- h-boron nitride (#194), +1.5% strain applied along the [1-100] axis: HSE06 hybrid DFT computed min. direct gap 4.749 eV [expt.: BN (hexagonal (layered), P63/mmc): smallest direct gap = 6.42 eV (film, 300 K, photocurrent excitation spectroscopy)]
- AlSiO$_3$ (#162): GW (G₀W₀@r²SCAN) computed min. direct gap 8.471 eV
- Al$_2$F$_3$ (#12), using the In$_2$F$_3$ cell parameters: HSE06 hybrid DFT computed min. direct gap 1.690 eV, median ħω of optical transitions 2.022 eV
- BaPb$_2$Te$_2$Se (#71), using the SrPb$_2$Te$_2$Se cell parameters: RS-DDH computed min. direct gap 1.668 eV
- PoBiBr (P3m1): HSE06+D3(BJ) computed min. direct gap 1.033 eV
- Pt2Ge2TeSe (P21), +2% uniaxial strain along [010]: r2SCAN meta-GGA computed min. direct gap 0.774 eV
- Zr3HfO8 (Pmm2), +1.5% shear strain between [100] and [010]: HSE06@PBE computed min. direct gap 6.217 eV
- neon (Ne) (#229), +1% isotropic strain within the (001) plane: rVV10 computed min. direct gap 11.74 eV [expt.: unstrained Ne (Fm-3m): band gap = 21.7 eV (exciton series limit in absorption and reflection)]
- La$_3$Y$_2$AlO$_9$ (#156): BEEF-vdW computed min. direct gap 2.719 eV
- In$_2$Ga$_2$BAs$_5$ (#8), +2% strain applied along the [100] axis: HSE06 hybrid DFT computed min. direct gap 0.761 eV, E$_{strained}$ − E$_{unstrained}$ 3.770 meV atom⁻¹, stress along the uniaxial loading direction (positive for tension) 2.056 GPa
- CsVCl$_6$ (#166): rev-vdW-DF2 computed min. direct gap 0.866 eV
- Li5PO5 (C2/m): HSE06 hybrid DFT computed min. direct gap 5.706 eV
- Ga$_5$AlP$_3$As$_3$ (#156): HSE06 hybrid DFT computed min. direct gap 1.839 eV
- 15R-zinc sulfide (#160), applied [1-100]–[11-20] shear of +0.75%: WC computed min. direct gap 2.422 eV [expt.: unstrained ZnS (zincblende, F-43m): band gap = 3.66 eV (300 K)]
- PbCO3 (Pmmn): HSE06 hybrid DFT computed min. direct gap 5.220 eV [expt.: PbCO3 (Pnma): band gap = 4.4 eV]
- alpha-B (R-3m), +2.4% biaxial strain in the (11-20) plane: PBE0 computed min. direct gap 3.213 eV [expt.: B (amorphous): smallest direct gap = 2.08 eV (298 K, onset of direct absorption, tentative assignment, 0.37 um film, optical absorption)]
- KInS$_2$ (#33): HSE06 hybrid DFT computed min. direct gap 3.147 eV
- V2O5 (Pbam): r2SCAN meta-GGA computed min. direct gap 1.585 eV [expt.: V2O5 (Pmmn): smallest direct gap = 2.3 eV (powder, diffuse reflectance)]
- cubic lanthanum aluminate, +1% isotropic strain within the (001) plane: GW (G₀W₀@PBE) computed min. direct gap 4.801 eV [expt.: unstrained LaAlO3 (R-3c): band gap = 5.6 eV (single crystal, optical measurement)]
- LiNbFeSn (F-43m), +0.5% biaxial strain in the (001) plane: r²SCANh computed min. direct gap 1.909 eV
- Ag$_2$HgSiSe$_4$ (#31): HSE06 hybrid DFT computed min. direct gap 1.034 eV
- C$_4$H$_3$N$_3$ (#7), +1.5% strain applied along the [001] axis: HSE06+D3 computed min. direct gap 5.650 eV, E$_{strained}$ − E$_{unstrained}$ 0.357 meV atom⁻¹, stress along the uniaxial loading direction (positive for tension) 0.739 GPa
- C$_{28}$H$_{24}$N$_2$O$_4$S$_4$ (#2), pressurized to 0.5 GPa: PBEsol+D3(BJ) computed min. direct gap 1.264 eV
- SrCaFeN2 (C2/m): HSE06 hybrid DFT computed min. direct gap 2.242 eV, largest local magnetic moment (spin contribution) 3.220 μ_B